Calculated properties

Compound	Space group	Case	measured	Theory	Remark	Result
alpha-O$_{7}$V$_{2}$Zn$_{2}$	-	under biaxial strain of +3% in the (001) plane	-	r2SCAN+D3(BJ)-ATM	-	direction-averaged optical dielectric constant 4.037; long-wavelength refractive index n$_{∞}$ averaged over polarisation directions 2.009
triclinic In$_{2}$SSe$_{3}$Zn	P1, #1	-	-	PBEsol	doubtful	direction-averaged optical dielectric constant 7.796; long-wavelength refractive index n$_{∞}$ averaged over polarisation directions 2.792
zinc-blende OSr	-	-	OSr (Fm-3m): refractive index 1.87 (average index); OSr (NaCl type, Fm-3m): electronic permittivity 3.31	r2SCAN+D3(BJ)	-	direction-averaged optical dielectric constant 3.156; long-wavelength refractive index n$_{∞}$ averaged over polarisation directions 1.777; optical anisotropy Δn (n$_{e}$ − n$_{o}$) 0.000
Na2AgAuF8	Fmmm	-	-	PBEsol	doubtful	direction-averaged optical dielectric constant 2.643; long-wavelength refractive index n$_{∞}$ averaged over polarisation directions 1.626
MgZn4SeTe4	Imm2	-2.4% uniaxial strain along [001]	-	PBEsol	doubtful	direction-averaged optical dielectric constant 8.042; long-wavelength refractive index n$_{∞}$ averaged over polarisation directions 2.836
c-AsB	-	-	refractive index 3.04 (at 908 nm, Fabry-Perot interference)	BLYP	-	direction-averaged optical dielectric constant 9.753; long-wavelength refractive index n$_{∞}$ averaged over polarisation directions 3.123; optical anisotropy Δn (n$_{e}$ − n$_{o}$) 0.000
monoclinic Br$_{4}$Cl$_{2}$KNaTe	C2, #5	-	-	PBEsol	-	direction-averaged optical dielectric constant 3.384; long-wavelength refractive index n$_{∞}$ averaged over polarisation directions 1.839
monoclinic AlCa$_{2}$In$_{3}$O$_{8}$	Pm, #6	-	-	r2SCAN+D4	-	direction-averaged optical dielectric constant 3.658; long-wavelength refractive index n$_{∞}$ averaged over polarisation directions 1.913
CsRbCa2Sb2	P4mm	-	-	PBEsol	-	direction-averaged optical dielectric constant 6.341; long-wavelength refractive index n$_{∞}$ averaged over polarisation directions 2.518; optical anisotropy Δn (n$_{e}$ − n$_{o}$) -0.130
monoclinic BrClH$_{4}$O$_{2}$Sr	Cm, #8	-	-	r²SCAN	-	direction-averaged optical dielectric constant 2.357; long-wavelength refractive index n$_{∞}$ averaged over polarisation directions 1.535
trigonal BeCdS$_{4}$Zn$_{2}$	P3m1, #156	+2.25% shear deformation between [1$\bar{1}$00] and [0001]	-	r2SCAN+D3(BJ)	-	direction-averaged optical dielectric constant 5.328; long-wavelength refractive index n$_{∞}$ averaged over polarisation directions 2.308
ilmenite-type O$_{3}$SnZn	R$\bar{3}$, #148	under biaxial strain of +3% in the (0001) plane	-	PBEsol	doubtful	direction-averaged optical dielectric constant 5.166; long-wavelength refractive index n$_{∞}$ averaged over polarisation directions 2.273
Pb2Zn2S3Se	P3m1	-	-	PBEsol	-	direction-averaged optical dielectric constant 7.932; long-wavelength refractive index n$_{∞}$ averaged over polarisation directions 2.816
tetragonal BrCl$_{4}$IRb$_{2}$Se	I4mm, #107	+1.5% shear deformation between [100] and [001]	-	PBEsol	-	direction-averaged optical dielectric constant 4.301; long-wavelength refractive index n$_{∞}$ averaged over polarisation directions 2.074
orthorhombic AlO$_{4}$V	Cmcm, #63	-	-	PBEsol	-	direction-averaged optical dielectric constant 4.122; long-wavelength refractive index n$_{∞}$ averaged over polarisation directions 2.030
tetragonal Bi$_{4}$HfPt$_{4}$Ti$_{2}$	I$\bar{4}$2m, #121	-	-	PBEsol	doubtful	direction-averaged optical dielectric constant 25.92; isotropic average of the lattice thermal conductivity tensor at 300 K 6.013 W/m·K; phonon thermal conductivity perpendicular to the c-axis at 300 K 6.094 W/m·K; lattice thermal conductivity κ$_{L}$ along c at 300 K 5.852 W/m·K; Tr(κ$_{L}$)/3 at 300 K with zero isotopic mass variance 6.058 W/m·K; long-wavelength refractive index n$_{∞}$ averaged over polarisation directions 5.091